DFT results

Zr2S3Se (P-6m2) | GFN1-xTB (tight binding) (remark: doubtful: it relaxed to a cell whose proportions differ from the given one's by over 8%) | cell volume per atom: 21.7 Å³ per atom
FeCo₂Ni₄Zn (Pmm2, orthorhombic) | MACE-MPA-0 (machine-learned potential) | cell volume per atom: 11.4 Å³ per atom
AlInN₂ (R3̄m, rhombohedral), ε_[0001] = +0.75%, uniaxial | DFT (LDA) | lowest zone-centre optic mode frequency (negative when imaginary): 184.3 cm^-1 | ε_∞ (isotropic average): 7.142
CaF2 (Fm-3m), -1.5% uniaxial strain along [110] | DFT (PBE) | lowest zone-centre optic mode frequency (negative when imaginary): 234.8 cm^-1
SiGe3C4 (P-43m), -1.5% biaxial strain in the (111) plane | DFT (PBEsol) | ε(0): 10.7
Zr₂As₂ClBr, sheet | HSE06@PBE | computed direct gap E_g,dir: 1.847 eV
BaHfSi3O9 (P-6c2), +1.6% biaxial strain in the (0001) plane, other dimensions held | DFT (PBEsol) | energy difference ΔE with respect to the unstrained lattice: 4.579 meV atom⁻¹ | mean biaxial stress (tension positive): 3.530 GPa
MgAl₃B₈ (Pmmm, orthorhombic), biaxial ε_∥ = +1.2%, (001) plane | PET-MAD-S 1.6 (machine-learned potential) | cell volume per atom: 8.7 Å³ per atom
RuNiSi4 (P4/mmm) | LAK | computed E_gap: 0.00 eV
2H-WSe₂ (P6₃/mmc, hexagonal), ε_[112̄0] = +2%, uniaxial | CHGNet 0.3.0+D3(BJ) (machine-learned potential) | cell volume per atom: 20.2 Å³ per atom [experiment: unstrained WSe2 (P63/mmc): volume 20.26 Å³/atom (diffraction)]
W₂ReO₉ (Cmmm, orthorhombic) | MS2 (remark: doubtful: it includes the strain energy of another functional's geometry) | ΔE_f: -1.94 eV atom⁻¹
Sn₃MoS₂Se₆ (P3m1, trigonal) | rev-vdW-DF2 | cell volume per atom: 23.2 Å³ per atom
HfSTe (P3m1, trigonal) | optB88-vdW | computed E_gap: 0.00 eV
PbCdSnTe3 (Cm), +1.5% uniaxial strain along [100] | DFT (PBEsol) | computed E_gap: 0.00 eV
fcc ScH₂, biaxial ε_∥ = +1%, (001) plane | PET-OMAD-S (machine-learned potential) | lowest zone-centre optic mode frequency (negative when imaginary): 1028 cm^-1
Mo₂S₃Se (P3m1, trigonal), uniaxially strained by +1% along [11̄00], zero transverse strain | MACE-MPA-0+D3(BJ) (machine-learned potential) | energy difference ΔE with respect to the unstrained lattice: 1.513 meV atom⁻¹ | stress along the uniaxial loading direction (positive for tension): 2.626 GPa
SrZrO₃ (Pm3̄m, cubic), with the lattice vectors of SrTiO₃ | DFT (PBEsol) | harmonic mean of the directional hole effective masses: 0.557 m₀
Na₂H₂SbBr (Pm, monoclinic) | DFT (PBE) | ΔE_f: -0.47 eV atom⁻¹
h-BN, ε_[11̄00] = -1.5%, uniaxial | hybrid DFT (HSE06) | computed E_gap: 4.84 eV [experiment: unstrained BN (hexagonal layered, P63/mmc): band gap 6.08 eV (two-photon excitation spectroscopy)]
Ti2HfCN2 (I4/mmm) | DFT (PBE) | ΔE_f: -1.44 eV atom⁻¹
β-Fe₂PO₅ (I4₁/amd, tetragonal), uniaxially strained by +1% along [110], zero transverse strain | DFT (r2SCAN) | average DOS within approximately ±0.4 eV of the Fermi level: 0.140 states/eV per atom | highest spin moment of any atom: 3.904 Bohr magnetons | energy difference ΔE with respect to the unstrained lattice: 0.847 meV atom⁻¹ | stress along the uniaxial loading direction (positive for tension): 2.918 GPa [experiment: unstrained Fe2PO5 (Pnma): ordered moment 4.22 μB (for Fe, the larger of two iron sites, at 12.1 K)]
InAl2P2As (P3m1) | HSEsol | computed direct gap E_g,dir: 1.661 eV
Ge₄S₃Te (R3̄m, rhombohedral) | DFT (r2SCAN) | length of lattice vector a: 3.928 Å | cell length c: 38.26 Å | density: 5.011 g/cc | average distance from each atom to its closest neighbor: 2.750 Å
Hf3WC4 (R-3m) | SevenNet-0 (machine-learned potential) | cell volume per atom: 12.0 Å³ per atom
hcp Cu (P6₃/mmc, hexagonal) | DFT (PBEsol) | average DOS within approximately ±0.2 eV of the Fermi level: 0.322 states/eV per atom
HfWO5 (Pm) | DFT (PBEsol) | shortest center-to-vertex distance in the W coordination polyhedron: 1.792 Å | longest W–X distance (X = first-shell neighbor): 2.073 Å
ZrHfSe₄ (P4/mmm, tetragonal) | DFT (r2SCAN) | computed E_gap: 0.00 eV
Sr2AlNbO6 (P4/mmm), -0.75% uniaxial strain along [100] | HSE06@PBE | computed direct gap E_g,dir: 3.075 eV
La3Ti2N3O4 (I-4m2), at 12 GPa | PBEsol+SOC | computed direct gap E_g,dir: 0.838 eV
ReSSe (P3̄m1, trigonal) | r²SCAN+rVV10 | average DOS within approximately ±0.2 eV of the Fermi level: 0.730 states/eV per atom
Ta₂SiGe (Pmmm, orthorhombic), under 6 GPa | rSCAN | average DOS within approximately ±0.2 eV of the Fermi level: 0.396 states/eV per atom | mean Fermi velocity ⟨v_F⟩: 8.341 10⁵ m/s
Ti₃Se₂O₄ (C2, monoclinic) | WC (remark: doubtful) | electron effective mass: 1.42 m₀